Formula & Theory & Unit-cell parameter a [Å] & c [Å] & experiment \\
\hline
ilmenite-type LiAsO$_{3}$ & GGA-PBE & 4.894 & 14.49 & a = 4.808, c = 14.21 Å (diffraction) \\